[r2SCAN+D3(BJ)-ATM] Cl2Cs2I2Mg (I4/mmm), -2.25% [100] uniaxial strain, lateral dimensions fixed: frequency of the lowest Γ-point optical mode (negative values denote imaginary frequencies) = 37.48 cm^-1, mean high-frequency relative permittivity = 3.078, long-wavelength index of refraction (isotropic average) = 1.754
[r2SCAN] ZnGa4P4S (R3m) (remark: doubtful): lattice thermal conductivity κL along c at 300 K = 29.87 W/(m·K)
[PBEsol] Cu2ZnI4 (I-42m), -1% uniaxial strain along [100]: V/N = 29.7 Å^3/atom
[r2SCAN] HfNb2O7 (Pa-3): V/N = 19.4 Å^3/atom
[HSE06] AsAuK2 (Cmcm): bulk modulus = 21 GPa
[PBEsol] CdCl6Cs2Sr (Fm-3m): V/N = 31.5 Å^3/atom
[HSE06] CsRbBr2 (P4/mmm), on the lattice of CsRbCl2: calculated smallest direct gap = 6.072 eV
[AM05] As4BNSb4 (I-4): V/N = 21.7 Å^3/atom
[HSE06] IrNb (P4/mmm), (110) in-plane biaxial strain of +1.6%: electronic DOS in a window of about ±0.2 eV centered on the Fermi energy = 0.680 states/eV per atom, mean magnitude of the group velocity on the Fermi surface = 7.312 10⁵ m/s, strain energy = 10.27 meV atom⁻¹, average in-plane stress (σxx + σyy)/2 (tensile > 0) = 5.939 GPa
[LDA] Co2In3 (P-3m1): magnetic moment = 0.17 μB per atom
[PBEsol] EuRhGa (P4/nmm): formation enthalpy = -0.71 eV atom⁻¹
[HSE06] HgSc2SeTe3 (P1), in the unit cell of HgAl2SeTe3 (remark: without LO-TO splitting): top zone-centre optical mode = 294 cm^-1
[rev-vdW-DF2] rhombohedral graphite (C): V/N = 8.7 Å^3/atom [measured: volume 8.74 Å³/atom (diffraction)]
[sX-LDA] Ga4P2AsSb (P-4m2): calculated band-gap energy = 0.85 eV
[r2SCAN] CaCr4MnSe8 (F-43m): largest single-site spin moment (m_max) = 4.441 μ_B
[PET-OMAD-S (machine-learned potential)] Li3Ti3Ir3SnSi2 (Imm2), +2.25% biaxial strain in the (100) plane (remark: without LO-TO splitting): top zone-centre optical mode = 478 cm^-1